{"compound": "trigonal ordered NbMoS2.5Se1.5", "space_group": "P3m1", "system": "(0001)-plane biaxial strain: +1.6%", "method": "r2SCAN+D3(BJ)", "length of lattice vector a [Å]": 3.344, "length of lattice vector c [Å]": 24.88, "D_calc [g/cm^3]": 5.340, "average nearest-neighbor distance [Å]": 2.491, "smallest first-neighbour distance of sulfur [Å]": 2.445, "distance from S to its farthest first-shell neighbor [Å]": 2.455}
{"compound": "trigonal ordered MoS0.5Te1.5", "space_group": "P3m1", "system": "(0001)-plane biaxial strain: +1%", "method": "rev-vdW-DF2", "length of lattice vector a [Å]": 3.473, "length of lattice vector c [Å]": 13.54, "D_calc [g/cm^3]": 7.124, "average nearest-neighbor distance [Å]": 2.639, "smallest first-neighbour distance of molybdenum [Å]": 2.468, "distance from Mo to its farthest first-shell neighbor [Å]": 2.740}
{"compound": "monoclinic AgNi2Pt6Fe3", "space_group": "C2/m", "method": "PBE", "length of lattice vector a [Å]": 9.328, "b-axis lattice constant [Å]": 5.536, "length of lattice vector c [Å]": 6.658, "D_calc [g/cm^3]": 15.11, "average nearest-neighbor distance [Å]": 2.652, "lattice parameter β (conventional cell) [°]": 92.43}
{"compound": "Co2IrNiAs2", "space_group": "P-62m", "method": "PBE", "length of lattice vector a [Å]": 6.424, "length of lattice vector c [Å]": 6.631, "D_calc [g/cm^3]": 10.90, "average nearest-neighbor distance [Å]": 2.382, "smallest first-neighbour distance of cobalt [Å]": 2.441, "distance from Co to its farthest first-shell neighbor [Å]": 2.925}
{"compound": "Pb3Ge13", "space_group": "P3m1", "system": "at 4 GPa", "method": "PBE", "length of lattice vector a [Å]": 4.123, "length of lattice vector c [Å]": 27.57, "D_calc [g/cm^3]": 6.404, "average nearest-neighbor distance [Å]": 2.495, "smallest first-neighbour distance of germanium [Å]": 2.426, "distance from Ge to its farthest first-shell neighbor [Å]": 2.724}
{"compound": "trigonal ordered Hf0.5Zr0.5N", "space_group": "P-3m1", "method": "PBEsol", "length of lattice vector a [Å]": 3.199, "length of lattice vector c [Å]": 15.68, "D_calc [g/cm^3]": 10.67, "average nearest-neighbor distance [Å]": 2.252}
{"compound": "rhombohedral SnZrPb2O6", "space_group": "R3m", "system": "under 2.5 GPa pressure", "method": "LDA", "length of lattice vector a [Å]": 5.748, "length of lattice vector c [Å]": 14.25, "D_calc [g/cm^3]": 8.800, "average nearest-neighbor distance [Å]": 2.098, "smallest first-neighbour distance of lead [Å]": 2.434, "distance from Pb to its farthest first-shell neighbor [Å]": 2.470}
{"compound": "monoclinic NiPt3Ge2Si2", "space_group": "Pm", "system": "(001)-plane biaxial strain: +1.2%", "method": "PBE", "length of lattice vector a [Å]": 5.728, "b-axis lattice constant [Å]": 3.637, "length of lattice vector c [Å]": 5.969, "D_calc [g/cm^3]": 11.29, "average nearest-neighbor distance [Å]": 2.438, "smallest first-neighbour distance of nickel [Å]": 2.381}
{"compound": "rhombohedral Co8Nb2TaTi", "space_group": "R3m", "method": "r2SCAN", "length of lattice vector a [Å]": 4.699, "length of lattice vector c [Å]": 23.04, "D_calc [g/cm^3]": 10.02, "average nearest-neighbor distance [Å]": 2.453}
{"compound": "GaAl2", "space_group": "I4/mmm", "method": "PBEsol", "remark": "doubtful: the k-mesh, or the interpolation on it, may be too coarse", "length of lattice vector a [Å]": 2.925, "length of lattice vector c [Å]": 11.66, "D_calc [g/cm^3]": 4.119, "average nearest-neighbor distance [Å]": 2.830, "smallest first-neighbour distance of gallium [Å]": 2.846, "distance from Ga to its farthest first-shell neighbor [Å]": 2.925}
{"compound": "tetragonal SnSi2", "space_group": "I4/mmm", "system": "(110)-plane biaxial strain: -2.25%", "method": "PBEsol", "length of lattice vector a [Å]": 3.309, "length of lattice vector c [Å]": 9.940, "D_calc [g/cm^3]": 5.337, "average nearest-neighbor distance [Å]": 2.638, "smallest first-neighbour distance of silicon [Å]": 2.483, "distance from Si to its farthest first-shell neighbor [Å]": 2.549}
{"compound": "tetragonal Fe3MnLa4Si4", "space_group": "P-4m2", "method": "PBEsol", "length of lattice vector a [Å]": 4.061, "length of lattice vector c [Å]": 14.03, "D_calc [g/cm^3]": 6.393, "average nearest-neighbor distance [Å]": 2.546}
{"compound": "NbTeF2", "space_group": "P4/mmm", "system": "+2.4% biaxial strain in the (001) plane", "method": "PBEsol", "length of lattice vector a [Å]": 4.141, "length of lattice vector c [Å]": 5.358, "D_calc [g/cm^3]": 4.673, "average nearest-neighbor distance [Å]": 2.222, "smallest first-neighbour distance of niobium [Å]": 2.070, "distance from Nb to its farthest first-shell neighbor [Å]": 2.070}
{"compound": "thortveitite-type indium digermanate", "space_group": "C2/m", "system": "under uniaxial strain of -0.5% in the [001] direction", "experiment": "In2Ge2O7 (C2/m): a = 6.647, b = 8.773, c = 4.918 Å (300 K, X-ray diffraction, on the paper's own axes)", "method": "PBEsol", "length of lattice vector a [Å]": 6.663, "b-axis lattice constant [Å]": 8.887, "length of lattice vector c [Å]": 4.936, "D_calc [g/cm^3]": 5.658, "average nearest-neighbor distance [Å]": 1.823, "smallest first-neighbour distance of indium [Å]": 2.125}
{"compound": "HfSi5C4Ge2", "space_group": "Pmm2", "system": "-1.6% biaxial strain in the (100) plane", "method": "PBE", "length of lattice vector a [Å]": 3.421, "b-axis lattice constant [Å]": 3.339, "length of lattice vector c [Å]": 14.87, "D_calc [g/cm^3]": 5.009, "average nearest-neighbor distance [Å]": 2.035, "smallest first-neighbour distance of germanium [Å]": 2.288}
{"compound": "Li6CSe", "space_group": "P-6m2", "system": "at 3 GPa", "method": "PBEsol", "remark": "doubtful", "length of lattice vector a [Å]": 3.959, "length of lattice vector c [Å]": 7.139, "average nearest-neighbor distance [Å]": 2.136, "distance from Li to its farthest first-shell neighbor [Å]": 2.507}